ordered MgCl$_{1.5}$Br$_{0.5}$ (space group Pmm2, orthorhombic); HSE06+D3(BJ) (remark: without LO-TO splitting); top zone-centre optical mode: 396 cm⁻¹
B$_{4}$P$_{2}$AsSb (space group P$\bar{4}$m2, tetragonal); DFT (LDA); average volume per atom: 13.2 Å3/atom
CsTlSiCl$_{5}$Br (space group Imm2, orthorhombic); DFT-r2SCAN (remark: without LO-TO splitting); top zone-centre optical mode: 404 cm⁻¹
ordered Ge$_{0.5}$Sn$_{0.5}$S (space group Amm2, orthorhombic); rVV10; reciprocal of the direction-averaged inverse hole effective mass: 0.187 m0
CdZn$_{3}$Se$_{3}$Te (space group P3m1, trigonal); DFT-HSE06; calculated minimum direct band gap: 1.390 eV
Al5AsSb4 (space group R3m), +3% uniaxial strain along [1-100]; DFT-r2SCAN (remark: without LO-TO splitting); top zone-centre optical mode: 356 cm⁻¹
TiPtNiZn (space group I$\bar{4}$m2, tetragonal), -2.25% axial strain in the [100] direction; DFT-HSE06; softest optical mode frequency at q = 0 (negative if unstable): 141.5 cm⁻¹
SnPtS2Te2 (space group P2/m), -1.2% uniaxial strain along [100]; HSE12s; calculated minimum direct band gap: 0.585 eV
ordered BeTe$_{0.5}$Se$_{0.5}$ (space group Cmmm, orthorhombic); DFT-PBEsol; ⟨ε$_{∞}$⟩: 6.590; polarization-averaged long-wavelength refractive index: 2.567
Hf$_{2}$V$_{3}$NbN$_{6}$ (space group P$\bar{6}$m2, hexagonal); DFT-PBEsol (remark: without LO-TO splitting); top zone-centre optical mode: 686 cm⁻¹
MgZn$_{4}$Se$_{2}$Te$_{3}$ (space group I$\bar{4}$m2, tetragonal), +2.4% axial strain in the [001] direction; DFT-HSE06; average volume per atom: 27.5 Å3/atom
Li$_{3}$Sr$_{3}$P$_{2}$Sb (space group P$\bar{6}$2m, hexagonal); DFT (LDA); average volume per atom: 22.5 Å3/atom
HfAg$_{5}$ (space group P4/mmm, tetragonal), (001) plane strained biaxially by -1%; DFT-r2SCAN; lattice strain Δd/d$_{0}$ of the (001) planes: 1.337 %
K$_{2}$CdSnS$_{4}$ (space group I$\bar{4}$2m, tetragonal), (110) plane strained biaxially by +0.5%; DFT-r2SCAN; calculated E$_{g}$: 2.69 eV [observed: unstrained K2CdSnS4 (monoclinic): band gap = 2.2 eV]
HfCoNiSi$_{2}$ (space group I$\bar{4}$m2, tetragonal); PET-OMat-S (machine-learned potential); formation energy: -0.74 eV per atom
hexagonal Mn3Sn (space group P63/mmc); DFT-r2SCAN; average volume per atom: 16.5 Å3/atom [observed: volume = 15.77 Å³/atom (diffraction)]
Cd$_{2}$Mg$_{2}$STe$_{3}$ (space group P3m1, trigonal); DFT-r2SCAN; average electron effective mass: 0.18 m0
B1 aluminum nitride, under biaxial strain of -3% in the (110) plane, other dimensions fixed; DFT-PBEsol; calculated minimum direct band gap: 6.251 eV [observed: AlN (F-43m): smallest direct gap = 5.93 eV (film, spectroscopic ellipsometry)]
YZn2Ge2 (space group P-3m1); vdW-DF2; density of states within about 0.2 eV of the Fermi energy: 0.424 states/eV per atom
Li$_{2}$RaSiSe$_{4}$ (space group I$\bar{4}$2m, tetragonal); PET-MAD-S 1.6 (machine-learned potential); compression modulus: 41 GPa
KInAg2F4 (space group Pm); DFT-PBEsol (remark: without LO-TO splitting); top zone-centre optical mode: 356 cm⁻¹
red lead (Pb$_{3}$O$_{4}$) (space group Pbam, orthorhombic), (100) plane strained biaxially by +1.5%; DFT (LDA); calculated minimum direct band gap: 1.304 eV
InGa$_{2}$AlAs$_{4}$ (space group Pmm2, orthorhombic), (001) plane strained biaxially by +1.6%; DFT-HSE06; calculated minimum direct band gap: 1.179 eV; total energy per atom referenced to zero strain: 4.136 meV per atom; mean in-plane stress (negative in compression): 1.677 GPa
ZrVRu$_{2}$ (space group P4/mmm, tetragonal); DFT-r2SCAN; formation energy: -0.41 eV per atom